Calculated properties

CdBr$_{2}$, 2D slab
functional: PBE
remark: without LO-TO splitting
maximum zone-center phonon frequency (no LO-TO splitting): 171 1/cm

BaIn2SnO6 in P4/mmm
functional: MACE-MPA-0 (machine-learned potential)
remark: without LO-TO splitting
maximum zone-center phonon frequency (no LO-TO splitting): 642 1/cm

Al6PAs5 in P3m1
functional: r²SCAN
calculated minimum direct energy gap: 2.541 eV

LaGdV2O6 in P4/mmm
functional: PBE+U
remark: not the ground state; doubtful
net spin moment: 0.95 μB per atom

SeS in P1, no. 1, P1 order with 67% unlike pairs
functional: PBE+D3(BJ)
energy relative to the C2 ordering with 100% unlike pairs: -9.584 meV atom⁻¹

MnCoPdNi in Pmm2, +1% biaxial strain in the (010) plane
functional: PBE
average DOS within approximately ±0.2 eV of the Fermi level: 0.758 states/eV per atom
mean Fermi speed: 2.877 10⁵ m/s
spin polarization near the Fermi level: -60.49 %
maximum spin magnetic moment on a single atom: 3.646 Bohr magnetons
strain energy E$_{s}$: 1.358 meV atom⁻¹
average in-plane stress (tensile positive): 1.306 GPa

Pt$_{3}$In$_{2}$ in P6$_{3}$/mmc, no. 194
functional: PBEsol
volume: 18.5 Å³ per atom

α-CsPbBr$_{3}$, +1.6% uniaxial strain along [111], other dimensions held
functional: GLLB-SC
hole conductivity effective mass (directional harmonic mean): 0.211 m_e
experimental value: unstrained CsPbBr3 (Pnma): hole mass 0.24 m_e (single crystal, angle-resolved photoelectron spectroscopy)

PbSrTi$_{2}$O$_{6}$ in P4/mmm, no. 123
functional: r²SCAN
D$_{calc}$: 6.671 g/cm³
average nearest-neighbor distance: 2.125 angstrom
a-axis length: 5.552 angstrom
cell length c: 3.929 angstrom
mean bond length between the Sr site and its 12 nearest neighbours: 2.767 angstrom

Nb2MoN3 in Immm
functional: MACE-MPA-0 (machine-learned potential)
frequency of the lowest Γ-point optical mode (negative values denote imaginary frequencies): -179.8 1/cm

SnVS$_{2}$Se$_{2}$, 2D slab, on the lattice of SnHfS2Se2
functional: LDA
WF: 6.01 eV

HfSn$_{3}$S$_{8}$ in R$\bar{3}$m, no. 166
functional: PBE
frequency of the lowest Γ-point optical mode (negative values denote imaginary frequencies): 30.69 1/cm

HfTiGe$_{2}$Si$_{2}$ in F222, no. 22
functional: MACE-MPA-0 (machine-learned potential)
volume: 16.0 Å³ per atom

γ-TaNO, +1.5% uniaxial strain along [010]
functional: PBEsol
a-axis length: 12.97 angstrom
b: 3.924 angstrom
cell length c: 6.681 angstrom
D$_{calc}$: 8.643 g/cm³
average nearest-neighbor distance: 1.953 angstrom
shortest bond length from N to its first coordination sphere: 1.917 angstrom
experimental value: TaNO (C2/m): a = 12.931, b = 3.874, c = 6.698 Å (powder X-ray diffraction, on the paper's own axes)

Sb$_{2}$Te$_{3}$ in R$\bar{3}$m, no. 166
functional: PBE+D3
frequency of the lowest Γ-point optical mode (negative values denote imaginary frequencies): 56.77 1/cm

chalcopyrite CuGaSe$_{2}$
functional: revPBE+D3(BJ)
remark: without LO-TO splitting
maximum zone-center phonon frequency (no LO-TO splitting): 250 1/cm
experimental value: highest zone-centre phonon 273 cm⁻¹ (chalcopyrite, single crystal, E mode, Raman)